{"formula": "ScSi2", "sg": "Cmcm, #63", "xc": "r2SCAN", "volume per atom [A^3/atom]": 17, "experiment": "ScSi2 (P6/mmm): volume = 15.02 Å³/atom (diffraction)"}
{"formula": "Zn11VO12", "sg": "R3", "xc": "r2SCAN", "ΔHf [eV/atom]": -1.7}
{"formula": "AlHf4N2NaSb2", "sg": "P63/mmc, #194", "xc": "r2SCAN+rVV10", "crystal density [g cm⁻³]": 9.68, "E_hull (compound itself excluded from the hull) [meV per atom]": 182, "energy of cohesion [eV/atom]": 5.66, "density of states at the Fermi level [per eV per atom]": 0.36}
{"formula": "AuHf7O16", "sg": "P1", "xc": "r2SCAN", "remark": "the magnetic order is undecided", "max. atomic moment [μB]": 0.37, "μ_0M_s [T]": 0.04, "energy by which FM order is favored over the best competing order [meV per magnetic atom]": -0.7}